Rh18Zn10SnB8 (P4/mbm): calculated and measured properties

Volume. In the lab it is 12.20 Å³/atom (diffraction). Calculations give 12.32 Å³/atom with r²SCAN.